{"compound": "orthorhombic Li2SiS3", "space_group": "Cmc21, orthorhombic", "system": "4 GPa", "method": "LDA", "cell volume per atom [Å^3/atom]": 17.2}
{"compound": "orthorhombic ordered TiSi0.5Ge1.5", "space_group": "Amm2, orthorhombic", "method": "HISS+SOC", "cell volume per atom [Å^3/atom]": 15.2}
{"compound": "trigonal Ga2AlAs3", "space_group": "P-3m1, trigonal", "method": "r²SCAN", "cell volume per atom [Å^3/atom]": 18.7}
{"compound": "rhombohedral Ta2V3Cr", "space_group": "R-3m, rhombohedral", "method": "GGA-PBEsol", "cell volume per atom [Å^3/atom]": 14.3}
{"compound": "rhombohedral La2CoSn", "space_group": "R3m, rhombohedral", "system": "+1.6% isotropic strain within the (11-20) plane", "method": "LDA", "cell volume per atom [Å^3/atom]": 24.8}
{"compound": "monoclinic TeO2", "space_group": "C2/c, monoclinic", "method": "rev-vdW-DF2", "cell volume per atom [Å^3/atom]": 16.2, "measured": "TeO2 (P41212): volume = 14.70 Å³/atom (diffraction)"}
{"compound": "Cu2SnS3", "space_group": "Cc", "system": "at 3 GPa", "method": "r²SCAN", "cell volume per atom [Å^3/atom]": 19.3, "measured": "Cu2SnS3 (Cc) at ambient pressure: volume = 20.06 Å³/atom (293 K, diffraction)"}
{"compound": "rhombohedral CeOHI", "space_group": "R-3m, rhombohedral", "method": "MACE-MPA-0+D3(BJ) (machine-learned potential)", "cell volume per atom [Å^3/atom]": 18.9}
{"compound": "monoclinic Sc2Se3", "space_group": "P21/m, monoclinic", "method": "r²SCAN", "cell volume per atom [Å^3/atom]": 24.8}
{"compound": "trigonal Ta5W", "space_group": "P-3m1, trigonal", "method": "EAM (force field)", "cell volume per atom [Å^3/atom]": 17.6}
{"compound": "cubic IrPdHf2", "space_group": "Fm-3m, cubic", "method": "r2SCAN+rVV10", "cell volume per atom [Å^3/atom]": 17.5}
{"compound": "orthorhombic In3AlP3As", "space_group": "Amm2, orthorhombic", "method": "r²SCAN", "cell volume per atom [Å^3/atom]": 25.0}
{"compound": "C2Cl4S2", "space_group": "P21/c", "method": "HSE06+D3(BJ)", "cell volume per atom [Å^3/atom]": 22.1}
{"compound": "Ta6W4CuRh", "space_group": "I4/mmm", "method": "r²SCAN", "cell volume per atom [Å^3/atom]": 16.4}
{"compound": "rhombohedral CdZn3Sn2O8", "space_group": "R-3m, rhombohedral", "method": "GGA-PBEsol", "cell volume per atom [Å^3/atom]": 12.1}
{"compound": "monoclinic La2SbSe", "space_group": "C2/m, monoclinic", "method": "LDA", "cell volume per atom [Å^3/atom]": 30.1}